Calculated properties

compound & space group & system & experiment & method & remark & result \\
\hline
Zr$_2$Ir & I4/mcm & (101) surface, 4.3 Å thick layer & - & r²SCAN & - & surface energy 1.8 J/m2 \\
Ta3Nb2W5 & P2/m & (110) surface, 9.5 Å film & - & HSE06 & doubtful: it includes the strain energy of another functional's geometry & surface energy 3.4 J/m2 \\
HoSF & P4/nmm & - & - & HSE06 & - & net moment 1.3 μB/atom \\
Y2Pd3Pt3Si & P1 & - & - & PBEsol+DMFT & - & largest lasting moment of a d shell in the paramagnet 0.017 μB; largest instantaneous moment of a d shell 0.720 μB; mass enhancement of the quasiparticles 1.004 \\
CuHg$_2$AlTe$_3$Se & Pc & - & - & r²SCAN & - & hole mass (harmonic mean over directions) 0.164 m_e; energy of mixing from CuHg2AlTe4 and CuHg2AlSe4 in the Pmn21 structure 12.27 meV/atom \\
Na$_3$Pt$_{10}$Si$_5$ & R32 & substitutional Au impurity at the Pt site (site 1 of 3), site fraction 1/20 & - & rVV10 & - & substitution energy 0.4 eV \\
Ba$_3$MgO & Pm-3m & substitutional Zn impurity at the Mg site, site fraction 1/8 & - & r²SCAN & - & lattice constant a 5.573 Å; mean distance from the doped site to its 12 nearest neighbours 3.891 Å; change in volume per atom -0.881 % \\
BeGePAs & I2$_1$2$_1$2$_1$ & neutral P vacancy, relative to the pure elements, supercell of 64 atoms & - & LDA & doubtful: it includes the strain energy of another functional's geometry & defect formation energy 2.8 eV \\
Pb$_3$CdTe$_4$ & R-3m & neutral Cd on the Te site (next to 3 Cd and 3 Pb), relative to the pure elements, supercell of 32 atoms & - & r²SCAN & - & defect formation energy 2.2 eV \\
WIr$_2$Al & P4/mmm & - & - & PET-MAD-S 1.6 (machine-learned potential) & - & shear modulus (Hill average) 149.5 GPa; Young's modulus (Hill average) 370.4 GPa; elastic constant C11 476.9 GPa; elastic constant C12 84.23 GPa; elastic constant C13 163.9 GPa; elastic constant C33 351.0 GPa \\
CoAu$_3$Al$_6$ & P3m1 & substitutional Cu impurity at the Au site (next to 7 Al), site fraction 1/12 & - & BEEF-vdW & - & density of states within about 0.4 eV of the Fermi level 0.263 states/eV per atom \\
Mg$_3$ScZn$_8$ & P3m1 & neutral Sc on the Zn site (site 4 of 4), relative to the pure elements, supercell of 36 atoms & - & GGA-PBEsol & - & defect formation energy 0.5 eV \\
La2NiSb & Pnma & (010) surface, 11.2 Å film & - & HSE12s & - & calculated band gap 0.0 eV \\
Sr$_2$Zn$_5$Sn$_3$ & Cmm2 & substitutional Ba impurity at the Sr site (next to 4 Sn and 12 Zn), site fraction 1/6 & - & HISS & - & density of states within about 0.4 eV of the Fermi level 0.221 states/eV per atom \\
Mn$_2$FeGeN & I4/mcm & - & - & PBEsol+DMFT & doubtful: the result may owe much to the strain of another method's geometry & largest lasting moment of a d shell in the paramagnet 1.045 μB; largest instantaneous moment of a d shell 2.219 μB \\
Sc$_8$ZrN$_6$ & R-3 & - & - & SevenNet-l3i5 (machine-learned potential) & - & energy of formation -1.6 eV/atom \\
LaCu$_3$Ga$_4$ & P4/mmm & neutral Ga on the Cu site (8-fold site), relative to the pure elements, supercell of 32 atoms & - & GGA-PBEsol & doubtful & defect formation energy 0.5 eV \\
La9ScSn2 & P4/mmm & Al substituting for Sn, 1 in 4 & - & GGA-PBEsol & - & density of states within about 0.4 eV of the Fermi level 1.272 states/eV per atom \\
BiAsSe$_3$ & R3m & - & - & HSE06 & - & calculated widest gap near the Fermi level 0.758 eV; calculated gap between filled and empty levels 0.758 eV \\
NaSrGaF$_6$ & P312 & neutral interstitial O, calculated in a cell of 27 atoms & - & HSE06 & - & largest shift of a host atom 1.115 Å \\
chalcopyrite ZnGeP$_2$ & - & - & volume = 20.05 Å³/atom (diffraction) & HISS & - & volume 20 Å³/atom \\
Ruddlesden-Popper Ba2ZrO4 & I4/mmm & W substituting for Zr, 1 in 5 & - & r²SCAN & - & lattice constant a 4.174 Å; lattice constant c 13.44 Å; change in volume per atom -1.323 % \\
Zr$_2$TiPdTe$_8$ & Pm & 2D sheet, 1L & - & optB88-vdW & - & density of states within about 0.2 eV of the Fermi level 0.318 states/eV per atom \\
LiScSi$_2$O$_6$ clinopyroxene & C2/c & substitutional S impurity at the O site (4-fold site), site fraction 1/24 & - & r2SCAN0 & - & calculated widest gap near the Fermi level 6.887 eV; calculated gap between filled and empty levels 6.887 eV \\